* Cr2S3O12 (R-3): r2SCAN+rVV10 unit cell dimension a 8.077 Å, unit cell dimension c 21.991 Å [experiment: a = 8.124, c = 21.944 Å (diffraction)]
* cubic SnCsCl3, structure from r2SCAN with the rVV10 vdW correction: QSGW with the vertex theoretical bandgap energy 2.27 eV [experiment: optical gap 2.83 eV (at room temperature, by diffuse reflectance, on a powder)]
* B1 NbC: BLYP (remark: the same as its TO mode, since it is a metal in this method) longitudinal optical phonon frequency at the Γ point 473 cm^-1
* beta-AgI (P63mc): rVV10 formation enthalpy -0.19 eV atom⁻¹ [experiment: formation enthalpy -14.91 kcal/mol (iodargyrite, 298 K)]
* L21 SnNbNi2: vdW-DF2 atomic volume 16.0 Å³/atom [experiment: volume 14.74 Å³/atom (diffraction)]
* β-Mo2Bi2O9: GGA-PBE formation enthalpy -1.74 eV atom⁻¹
* AgZr2 (I4/mmm): rVV10 formation enthalpy -0.11 eV atom⁻¹
* K4GeP4S12 (C2/c), structure from r2SCAN with the rVV10 vdW correction: G₀W₀@r2SCAN theoretical bandgap energy 3.95 eV [experiment: K4GeP4S12 (monoclinic): band gap 3.0 eV (single crystal)]
* C14 Os2Y: RPBE spin moment of osmium 0.00 μB
* SnIrMn (F-43m): GGA-PBEsol spin moment of manganese 3.37 μB
* cubic SrF2 (Fm-3m): revPBE+D3 (remark: without LO-TO splitting) maximum zone-center phonon frequency (no LO-TO splitting) 274 cm^-1 [experiment: highest zone-centre phonon 383 cm⁻¹ (fluorite, 300 K)]
* chalcopyrite GaCuSe2: r2SCAN0 theoretical Eg (direct) 2.38 eV [experiment: band gap 1.64 eV (chalcopyrite, direct)]
* V2AlC MAX phase (P63/mmc): rev-vdW-DF2 longitudinal acoustic velocity (vL) 8.50 km/s, transverse speed of sound 5.23 km/s, Debye temperature 752 K [experiment: longitudinal speed of sound 7.989 km/s (polycrystal, ultrasonic speeds of sound), transverse speed of sound 4.91 km/s (by ultrasonic pulse echo, on a polycrystal), Debye temperature 681 K (211 MAX phase, calorimetric)]
* calcite-type FeBO3: GGA-PBEsol (remark: without LO-TO splitting) maximum zone-center phonon frequency (no LO-TO splitting) 1185 cm^-1
* FeB-type MnB (Pnma): vdW-DF2 atomic volume 8.7 Å³/atom [experiment: volume 8.59 Å³/atom (300 K, diffraction)]
* M'-TaYO4: HSE06+D3 theoretical bandgap energy 5.75 eV [experiment: optical gap 5.1 eV (at an unstated temperature, from absorption and luminescence, on a powder)]
* cubic spinel Cr2CdO4: vdW-DF3-opt2 atomic volume 11.4 Å³/atom [experiment: volume 11.34 Å³/atom (diffraction)]
* alpha-SnSe (Pnma): revPBE unit cell dimension a 12.079 Å, b lattice parameter 4.219 Å, unit cell dimension c 4.720 Å [experiment: a = 11.5, b = 4.15, c = 4.44 Å (orthorhombic GeS-type layered (gamma phase), ceramic, 300 K, Pnma setting, powder XRD, on the paper's own axes)]
* Sn2Co3S2 (R-3m): revPBE+D3 formation enthalpy -0.46 eV atom⁻¹
* cubic Laves phase Cr2Nb: GGA-PBEsol formation enthalpy -0.03 eV atom⁻¹ [experiment: formation enthalpy -20.9 kJ/mol (cubic, 298 K)]
* ceria (CeO2) (Fm-3m): PBE+D3 (remark: of the electrons alone, at long wavelengths) optical index n 2.79, birefringence Δn 0.000 [experiment: refractive index 2.42 (at 589 nm)]
* LaPO4 (P21/c): LDA ion-clamped dielectric constant 3.64
* chalcopyrite InAgS2: HSE06+D3 theoretical Eg (direct) 1.56 eV [experiment: band gap 1.9 eV (chalcopyrite)]
* SbSBr (Pnma): HSE06+D3 theoretical bandgap energy 2.33 eV [experiment: band gap 2.22 eV]